HSE06 run on CaCu8As4 (space group I4/m), (101) surface, 7.1 Å film (remark: doubtful: it includes the strain energy of another functional's geometry) finished: surface energy = 0.82 J m⁻²
PBEsol run on Co7Cu3 (space group P-6m2), Ag-for-Cu substitution (AgCu) (site 2 of 2), dopant: Ag, 16.7% finished: length of lattice vector a = 2.486 Å, unit-cell parameter c = 20.50 Å, average bond length at the dopant site (12 nearest neighbors) = 2.621 Å, relative variation of the volume per atom = 2.910 %
PBEsol run on (1 1 0) Ba4PtAg2 surface (space group C2/m), 13.5 Å thick layer finished: computed bandgap = 0.00 eV
r2SCAN+rVV10 run on C40 chromium disilicide (space group P6222), Mg-for-Si substitution (MgSi), site fraction 1/18 finished: energy of substitution = 1.64 eV
HSE06 run on Ag2Cu3Al8 (space group Cmmm), neutral Al vacancy (10-fold site), 26-atom cell, from the pure elements (remark: doubtful: it includes the strain energy of another functional's geometry) finished: formation energy E_f = 1.25 eV
SevenNet-0 (machine-learned potential) run on ordered Mg0.25Zn0.75S0.5Se0.5 (space group P3m1), neutral S vacancy (VS) (site 2 of 4), relative to the pure elements, supercell of 64 atoms finished: formation energy E_f = 3.67 eV
MS-PBEl run on TiNbSi4 (space group C2/m), (110) surface, 10.2 Å film finished: density of electronic states g(E) within roughly 0.2 eV on either side of the Fermi level = 0.415 states/eV per atom
LDA run on AlB2-type yttrium diboride, Pb-for-Y substitution (PbY), site fraction 1/8 finished: density of electronic states g(E) within roughly 0.4 eV on either side of the Fermi level = 0.331 states/eV per atom
WC run on BiAs3Se6 (space group P21/m), (010) surface, 3.8 Å film (remark: doubtful: it includes the strain energy of another functional's geometry) finished: surface energy = 0.32 J m⁻²
r²SCAN run on cupric oxide (CuO) (space group P42/mmc), vanadium-for-Cu substitution, site fraction 1/16 (remark: doubtful: the cells may be in different spin or electronic states, so their differences needn't come from the stated change) finished: length of lattice vector a = 2.886 Å, unit-cell parameter c = 5.197 Å, average bond length at the dopant site (4 nearest neighbors) = 1.912 Å, relative variation of the volume per atom = 0.844 %
WC run on (1 0 0) Ti2Mo3 surface (space group C2/m), 12.7 Å thick layer (remark: doubtful: it includes the strain energy of another functional's geometry) finished: surface energy = 2.49 J m⁻²
rev-vdW-DF2 run on As9Se2S4 (space group P-1) finished: heat of formation = -0.07 eV/atom
PBEsol run on (11-20) ordered Hf0.5Ti0.5NiSi surface (space group R3m), 7.9 Å thick layer finished: ionization potential = 4.08 eV
PBEsol0 run on Ni2Mo3O8 (space group P63mc), neutral O vacancy (next to 3 Mo), 26-atom cell finished: computed largest eigenvalue gap in the neighborhood of the Fermi level = 2.722 eV, computed highest occupied to lowest unoccupied eigenvalue gap = 2.722 eV, total spin moment per cell = 8 μB, largest local magnetic moment (spin contribution) = 1.741 μB [lab value: undoped Ni2Mo3O8 (polar hexagonal A2Mo3O8 (kamiokite type), P63mc): band gap 1.7 eV (single crystal, optical transmittance)]
BEEF-vdW run on (11-20) Ti2NbAl3 surface (space group P-3m1), 6.8 Å thick layer (remark: doubtful: it includes the strain energy of another functional's geometry) finished: surface energy = 1.76 J m⁻²
HSE12s run on (10-10) BaPt3 surface (space group R-3m), 5.2 Å thick layer finished: density of electronic states g(E) within roughly 0.2 eV on either side of the Fermi level = 0.494 states/eV per atom
PBEsol run on HfTa3V8 (space group P3m1) finished: heat of formation = -0.08 eV/atom
optPBE-vdW run on tetragonal Rh2CoSb, Cu-for-Co substitution (CuCo), site fraction 1/8 finished: density of electronic states g(E) within roughly 0.4 eV on either side of the Fermi level = 0.742 states/eV per atom, electron spin polarization in an energy window around E_F = -37.30 %, total spin moment per cell = 13.75 μB, largest local magnetic moment (spin contribution) = 1.625 μB
PBEsol run on Mg2Sc3Ag3 (space group C2/m), neutral Sc vacancy (VSc) (next to 8 Ag and 6 Sc), 32-atom host supercell (remark: doubtful: it relaxed to a cell whose proportions differ from the given one's by over 8%) finished: density of electronic states g(E) within roughly 0.4 eV on either side of the Fermi level = 0.825 states/eV per atom
rVV10 run on Mo2Re2S5Te3 (space group Pm), As substituting for S (site 4 of 5), 1 in 10 finished: density of electronic states g(E) within roughly 0.4 eV on either side of the Fermi level = 0.438 states/eV per atom
SOGGA run on Ba2ZrSnO6 (space group Fm-3m), Ga-for-Sn substitution (GaSn), site fraction 1/4 finished: energy of substitution = 1.82 eV
optB88-vdW run on IrPtGe4, (110) film, about 8 Å thick (remark: doubtful) finished: density of electronic states g(E) within roughly 0.2 eV on either side of the Fermi level = 0.448 states/eV per atom
LDA run on CdAl4As4S (space group R3m), Ge substituting for Al (site 3 of 4), 1 in 16 (remark: doubtful: it includes the strain energy of another functional's geometry) finished: energy of substitution = 1.74 eV
BEEF-vdW run on Hf3Pt (space group Pm-3n) finished: atomic volume = 19.8 Å³ per atom